DFT results

* CsCl-type OsHf, under biaxial strain of +2% in the (111) plane: GGA-PBE volume 18 Å^3/atom [observed: unstrained OsHf (Pm-3m): volume 16.99 Å³/atom (diffraction)]